First-principles data

optB86b-vdW run on SiAl7 [P4/mmm, #123] finished: volume per atom = 16.2 Å^3/atom
MACE-MPA-0 (machine-learned potential) run on Ba2TiTaO6 (barium titanium tantalum oxide) [P4/mmm, #123], -0.75% biaxial strain in the (001) plane finished: E(ε) − E(0) = 1.538 meV/atom, half-trace of the in-plane stress tensor (compression negative) = -2.412 GPa
PET-OMat-S (machine-learned potential) run on NaLaPI [P4/mmm, #123] finished: C44 = 13.26 GPa, ν (Hill average) = 0.251, polycrystalline longitudinal sound velocity = 4.024 km/s, isotropic aggregate V_S = 2.320 km/s, Debye temperature from elastic constants = 245.6 K
HSE06@PBE run on cubic ZrO2 [Fm-3m] finished: computed energy band gap = 5.41 eV [experimental value: band gap = 5.8 eV (cubic fluorite, indirect)]
Tersoff (force field) run on Ge7Si3 [R3m, #160] finished: Voigt–Reuss–Hill shear modulus = 56.82 GPa, Hill Young's modulus E_H = 138.4 GPa, C11 = 165.2 GPa, C12 = 44.45 GPa, C13 = 36.30 GPa, C33 = 172.5 GPa
PBE run on GaAl2BN4 [Fmm2] (remark: doubtful) finished: hole effective mass m_h* harmonically averaged over directions = 0.573 mₑ
PBEsol run on ZrSnSe4, sheet, +2% uniaxial strain in its plane, at right angles to a shortest lattice vector, other dimensions held finished: electron work function = 5.85 eV
r²SCAN run on intermetallic Ni3Fe [Pmmn, #59] finished: net magnetization = 1.25 μB/atom [experimental value: Ni3Fe (Pm-3m): saturation moment per atom = 1.183 μB (magnetic induction)]
PBEsol run on MgSnSb2 (magnesium tin antimonide) [R3m, #160] finished: volume per atom = 34.1 Å^3/atom
MACE-MPA-0 (machine-learned potential) run on PtPdRu2Si4 (platinum palladium ruthenium silicide) [Pm, #6] finished: frequency of the lowest Γ-point optical mode (negative values denote imaginary frequencies) = 87.08 cm^-1
PBE run on Hf5ZrCN5 [Cm, #8] finished: density of states within about 0.4 eV of the Fermi energy = 0.284 states/eV per atom
PBE run on Ta2N [P-31m] finished: cell length a = 5.316 Å, c-axis lattice parameter = 4.960 Å, calculated density = 15.43 g/cm³, ⟨d_NN⟩ = 2.158 Å [experimental value: a = 5.285, c = 4.919 Å (β); Ta2N (P63/mmc): density = 15.6 g/cm³ (300 K, bulk material)]
PBE run on intermetallic TaNbCo4 [P-3m1, #164], -2% biaxial strain in the (0001) plane (remark: doubtful) finished: E(ε) − E(0) = 13.24 meV/atom
rSCAN run on SnGeSi4N8 [R3m, #160] (remark: doubtful) finished: hole effective mass m_h* harmonically averaged over directions = 1.237 mₑ
PBE run on ScAlO3 (scandium aluminum oxide) [R32, #155], -1.5% biaxial strain in the (10-10) plane finished: computed energy band gap = 4.34 eV
MACE-MPA-0 (machine-learned potential) run on HfWCSi [R3m, #160] finished: volume per atom = 14.0 Å^3/atom